| formula | symmetry | system | functional | remark | result | measured |
|---|---|---|---|---|---|---|
| AlNb4 | C2/m, #12 | - | r2SCAN | - | density ρ 7.507 g/cm3; average distance from each atom to its closest neighbor 2.785 angstrom; cell parameter a 13.73 angstrom; b lattice parameter 4.648 angstrom; unit-cell parameter c 2.785 angstrom; interaxial angle β in the conventional cell 97.13 ° | - |
| VIrCo | P63/mmc, #194 | -1.5% biaxial strain in the (0001) plane | PBEsol | - | density of electronic states g(E) within roughly 0.2 eV on either side of the Fermi level 0.727 states/eV per atom; ΔE vs. the undeformed cell 12.00 meV/atom; average in-plane stress (tensile positive) -10.72 GPa | - |
| ordered ZnHf0.5Ti0.5O3 | R3, #146 | - | SevenNet-l3i5+D3(BJ) (machine-learned potential) | - | lowest zone-centre optic mode frequency (negative when imaginary) 92.19 cm⁻¹ | - |
| Cs3YNb2O8 | P-3m1, #164 | - | mTASK | - | conduction-band effective mass 1.13 mₑ | - |
| ordered YAl0.5In0.5O3 | Cm, #8 | - | HSE06 | - | average volume per atom 12.7 A^3/atom | - |
| Ruddlesden-Popper dibarium stannate | - | -1.6% biaxial strain in the (001) plane | PBEsol | - | average volume per atom 15.9 A^3/atom | unstrained Ba2SnO4 (I4/mmm): volume 16.17 Å³/atom (diffraction) |
| Sc6In2O | Fm-3m | - | MACE-MPA-0 (machine-learned potential) | without LO-TO splitting | top zone-centre optical mode 346 cm⁻¹ | - |
| SrGa2H2 | P-3m1, #164 | - | WC | - | density of electronic states g(E) within roughly 0.2 eV on either side of the Fermi level 0.048 states/eV per atom | - |
| Sc4AsSbPBi | P2/m | - | r2SCAN+rVV10 | doubtful: it includes the strain energy of another functional's geometry | formation energy referenced to the P2/m phases of Sc4AsSb2Bi and Sc4AsP2Bi 76.56 meV/atom | - |
| BeLiVO4 | I-4, #82 | +2.25% biaxial strain in the (100) plane | HSE06 | - | calculated energy band gap 5.24 eV | - |
| Sr2IrAuC | P4/mmm, #123 | - | PBEsol | - | formation enthalpy -0.33 eV atom⁻¹ | - |
| MgCdZn2O4 | Cmmm | +0.75% shear strain between [010] and [001] | SevenNet-0 (machine-learned potential) | without LO-TO splitting | top zone-centre optical mode 528 cm⁻¹ | - |
| Sc2C3N6 | C2/m, #12 | - | PBEsol | without LO-TO splitting | top zone-centre optical mode 2105 cm⁻¹ | - |
| RbK2Ag3Sb2 | R-3m, #166 | - | r2SCAN | - | average volume per atom 31.8 A^3/atom | - |
| NbB4 | Immm, #71 | on the lattice of CrB4 | r2SCAN | - | lowest zone-centre optic mode frequency (negative when imaginary) 415.7 cm⁻¹ | - |
| ordered AgInTe0.5Se1.5 | C2, #5 | - | HSE06 | - | cell parameter a 13.57 angstrom; b lattice parameter 6.229 angstrom; unit-cell parameter c 6.295 angstrom; density ρ 5.662 g/cm3; average distance from each atom to its closest neighbor 2.649 angstrom; interaxial angle β in the conventional cell 116.8 ° | - |
| La2ScAlO6 | P-6m2, #187 | - | PBEsol | - | conduction-band effective mass 0.57 mₑ | - |
| PbSn5Se6 | C2/m | +2.4% shear strain between [001] and [010] | r2SCAN | - | lowest zone-centre optic mode frequency (negative when imaginary) -55.49 cm⁻¹ | - |
| Li2SOH2 | Pmn21, #31 | - | r2SCAN | - | average volume per atom 11.0 A^3/atom | - |
| Ta4AuC2P | P-6m2, #187 | - | OFR2 | - | formation enthalpy -0.66 eV atom⁻¹ | - |
| Nb2CrRu | Fm-3m, #225 | - | r2SCAN | - | bulk modulus B0 240 GPa | - |
| ordered Cd0.4Zn0.6Te | I-4m2, #119 | - | AM05 | - | calculated energy band gap 0.98 eV | Cd0.4Zn0.6Te (alloy, zincblende, F-43m): optical gap 1.7 eV (film, direct, thermally evaporated, annealed at 400 C in Ar, UV-VIS-NIR spectroscopy) |
| ordered LaP0.75Sb0.25 | Cmmm, #65 | - | r2SCAN | - | density of electronic states g(E) within roughly 0.2 eV on either side of the Fermi level 0.053 states/eV per atom; Hill-averaged shear modulus GH 42.54 GPa; E_Hill 106.0 GPa; Voigt-Reuss-Hill Poisson ratio ν_VRH 0.246; polycrystalline longitudinal sound velocity 4.844 km s⁻¹; transverse wave speed cT in a polycrystalline solid 2.813 km s⁻¹ | - |
| ordered CsCuTe0.75Se0.25 | Cm, #8 | -3% uniaxial strain along [100] | HSE06 | - | calculated energy band gap 2.52 eV | - |
| BaCuSn3 | I4mm | +0.5% biaxial strain in the (100) plane | optB88-vdW | - | density of electronic states g(E) within roughly 0.2 eV on either side of the Fermi level 0.300 states/eV per atom; ΔE vs. the undeformed cell 0.105 meV/atom; average in-plane stress (tensile positive) 0.228 GPa | - |
| HfSnS2Te2 | P3m1 | - | HSE06+D3(BJ) | - | C33 43.09 GPa; C44 16.33 GPa; Voigt-Reuss-Hill Poisson ratio ν_VRH 0.266 | - |
| Ca4CuZn | P4/mmm | on the lattice of Ca4AuZn | PBEsol | - | phonon-limited basal-plane resistivity at 300 K 22.16 μΩ·cm; c-axis electron-phonon resistivity at 300 K 17.88 μΩ·cm; e-ph coupling constant 0.291; electron mean free path (EMFP) at 300 K 8.156 nm | - |
| 2H-silver aluminium oxide | - | +0.75% biaxial strain in the (11-20) plane | CHGNet 0.3.0 (machine-learned potential) | - | average volume per atom 11.5 A^3/atom | unstrained AgAlO2 (P63/mmc): volume 11.09 Å³/atom (diffraction) |
| Sc3Zr2TiCo6 | Cmmm, #65 | +2.4% biaxial strain in the (001) plane | PET-OMat-S (machine-learned potential) | - | ΔE vs. the undeformed cell 11.36 meV/atom; average in-plane stress (tensile positive) 4.859 GPa | - |
| KLiPdF6 | P312, #149 | on the lattice of RbLiPdF6 | HSE06 | - | calculated direct band gap 4.604 eV | - |
| Na2BaO2 | P-3m1, #164 | - | vdW-DF-cx | - | lowest zone-centre optic mode frequency (negative when imaginary) 108.2 cm⁻¹ | - |
| CdZn2S2Se | C222, #21 | - | GLLB-SC | - | calculated direct band gap 1.658 eV | - |